First-principles data

When cubic Zn3Bi2 (space group Pn-3m, #224) is calculated with DFT (PBEsol), the a-axis lattice constant is 6.442 Å, the mass per unit volume is 7.630 g cm⁻³, the average nearest-neighbor distance is 2.789 Å, the shortest Zn–neighbor distance in the first coordination shell is 2.789 Å and the distance from zinc to the furthest atom in its first coordination sphere is 2.789 Å. When monoclinic ordered In0.125Ga0.75Al0.125N (space group Pm, #6) (biaxially strained by -1% in the (010) plane) is calculated with HSE06@PBE, the computed electronic band gap is 2.88 eV. We ran DFT (r2SCAN) on monoclinic In2GaAlS5O (space group Cm, #8) (under uniaxial strain of -2.4% in the [010] direction) and found that its distance from sulfur to the furthest atom in its first coordination sphere is 2.808 Å and its strain averaged over the two transverse directions is 0.571 %. We ran DFT-LDA on monoclinic ordered CuIn0.75Ga0.25O2 (space group P2/m, #10) (remark: doubtful) and found that its m_h* (harmonic average over directions) is 2.827 m_0. When rhombohedral MgZrAs2 (space group R-3m, #166) is calculated with DFT (PBE), the volume is 21.4 Å3/atom. When AlInPAs (space group R3m) (+0.8% biaxial strain in the (11-20) plane) is calculated with GFN1-xTB (tight binding), the volume is 23.8 Å3/atom. When cubic WO3 (space group Pm-3m, #221) (biaxially strained by +1% in the (001) plane) is calculated with PBE0@PBE, the computed minimum direct band gap is 3.745 eV. In experiments on unstrained WO3 (P21/c), the smallest direct gap is 3.5 eV (direct optical gap, photoelectrochemical). We ran DFT (PBEsol) on cubic ordered Sc0.25In0.75N (space group Pm-3m, #221) and found that its heat of formation is -0.35 eV per atom. We ran GW (G0W0@PBE) on InAlP2 (space group P3m1) and found that its computed electronic band gap is 1.95 eV. In experiments on Al0.5In0.5P (alloy, F-43m), the smallest direct gap is 2.69 eV (film, 5 K). We ran r²SCAN+D3(BJ) on monoclinic ordered Hf0.5Zr0.25Ti0.25S0.5Se1.5 (space group Cm, #8) (biaxially strained by +0.75% in the (100) plane) and found that its distance from hafnium to the furthest atom in its first coordination sphere is 2.666 Å and its strain perpendicular to the (100) plane is -0.352 %. When orthorhombic NbW (space group Cmmm, #65) (under uniaxial strain of -1.5% in the [010] direction) is calculated with optB88-vdW (remark: without LO-TO splitting), the highest optical phonon frequency at Γ is 226 1/cm. When rhombohedral Na2Mn3VO8 (space group R-3m, #166) is calculated with DFT (r2SCAN), the net magnetization is 0.86 Bohr magnetons per atom. When orthorhombic RuSe2 (space group Pnnm, #58) is calculated with B3LYP, the computed electronic band gap is 1.78 eV. Measurements on RuSe2 (Pa-3) find an optical gap of 1.0 eV (300 K, direct). We ran SCAN on monoclinic InAlS3 (space group Cm, #8) and found that its volume is 21.0 Å3/atom. We ran DFT (PBE) on tetragonal BaMnSb2 (space group I4/mmm, #139) (+1.5% uniaxial deformation along [110], cell otherwise fixed) and found that its average nearest-neighbor distance is 3.063 Å, its shortest Mn–neighbor distance in the first coordination shell is 2.745 Å and its distance from manganese to the furthest atom in its first coordination sphere is 2.745 Å. We ran DFT-LDA on orthorhombic ScTaIn2As2 (space group F222, #22) and found that its volume is 18.6 Å3/atom. We ran DFT (PBE) on tetragonal B2AsSb (space group P-4m2, #115) (biaxially strained by -2% in the (001) plane) and found that its a-axis lattice constant is 3.490 Å, its c is 5.112 Å, its mass per unit volume is 5.823 g cm⁻³, its average nearest-neighbor distance is 2.133 Å, its shortest Sb–neighbor distance in the first coordination shell is 2.227 Å and its distance from antimony to the furthest atom in its first coordination sphere is 2.227 Å. When rhombohedral IrNiSi4 (space group R-3m, #166) (pressurized to 2.5 GPa) is calculated with rev-vdW-DF2, the volume is 14.3 Å3/atom. We ran DFT (PBEsol) on cubic NaSbF6 (space group Fm-3m, #225) and found that its average high-frequency dielectric constant is 1.759, its mean long-wavelength refractive index is 1.326, its n_e − n_o is 0.000 and its lowest zone-center optical phonon frequency (negative if imaginary) is -26.15 1/cm. When rocksalt YSe (space group Fm-3m, #225) is calculated with DFT (PBEsol) (remark: without LO-TO splitting), the highest optical phonon frequency at Γ is 213 1/cm. When rhombohedral ScAlO3 (space group R3c, #161) is calculated with mBJ, the m_h* (harmonic average over directions) is 1.341 m_0. When cubic Pb2Ge (space group Fm-3m, #225) is calculated with DFT (PBEsol), the mass per unit volume is 9.120 g cm⁻³, the average nearest-neighbor distance is 3.065 Å, the a-axis lattice constant is 7.079 Å and the ⟨d⟩ from the Pb site to its 4 NNs is 3.065 Å. We ran DFT (r2SCAN) on tetragonal Sr2TiVO6 (space group P4/mmm, #123) (sheared by +2.25% between the [100] and [001] axes) and found that its density of states N(E) averaged over approximately E_F ± 0.2 eV is 0.182 states/eV per atom, its spin polarization near E_F is 99.47 %, its largest local spin magnetic moment μ_spin is 0.981 μB, its strain energy per atom is 2.259 meV/atom and its shearing stress is 2.752 GPa. We ran PET-OMat-S (machine-learned potential) on orthorhombic LiLa4AuO8 (space group Cmmm, #65) (under uniaxial strain of +4.5% in the [001] direction) and found that its strain energy per atom is 20.64 meV/atom and its uniaxial stress (tension positive) is 9.832 GPa. We ran DFT (PBEsol) on tetragonal Sr2HfRuO6 (space group I4/m, #87) and found that its density of states N(E) averaged over approximately E_F ± 0.2 eV is 0.276 states/eV per atom, its spin polarization near E_F is -97.42 % and its largest local spin magnetic moment μ_spin is 1.059 μB. When hexagonal TiS (space group P6_3/mmc, #194) (under uniaxial strain of -1% in the [0001] direction) is calculated with MS2, the density of states N(E) averaged over approximately E_F ± 0.2 eV is 0.591 states/eV per atom and the average electron speed at the Fermi level is 2.752 10⁵ m/s. When hexagonal CaPbH4 (space group P-6m2, #187) is calculated with DFT-LDA, the density of states N(E) averaged over approximately E_F ± 0.2 eV is 0.060 states/eV per atom. We ran DFT (PBEsol) on LiCaPb (space group P-6m2) and found that its lowest zone-center optical phonon frequency (negative if imaginary) is 49.88 1/cm. When tetragonal WReO6 (space group P4/mbm, #127) is calculated with DFT (PBEsol), the density of states N(E) averaged over approximately E_F ± 0.4 eV is 0.162 states/eV per atom. We ran AM05 on Fe2Co3PtNi2 (space group Pmmm) and found that its density of states N(E) averaged over approximately E_F ± 0.2 eV is 0.825 states/eV per atom, its spin polarization near E_F is -55.12 % and its largest local spin magnetic moment μ_spin is 2.792 μB. When Cd4SSe2Te (space group P3m1) (-1% biaxial strain in the (0001) plane) is calculated with PET-OMat-S (machine-learned potential), the strain energy per atom is 1.418 meV/atom and the mean in-plane normal stress in the tension-positive convention is -0.755 GPa. We ran GFN1-xTB (tight binding) on W2MoNbS8 (space group P-6m2) and found that its density of states N(E) averaged over approximately E_F ± 0.4 eV is 0.240 states/eV per atom, its shear modulus (VRH average) is 27.10 GPa, its VRH Young's modulus is 70.42 GPa, its elastic stiffness constant C11 is 167.4 GPa, its elastic stiffness constant C12 is 40.17 GPa and its elastic stiffness constant C13 is 14.04 GPa.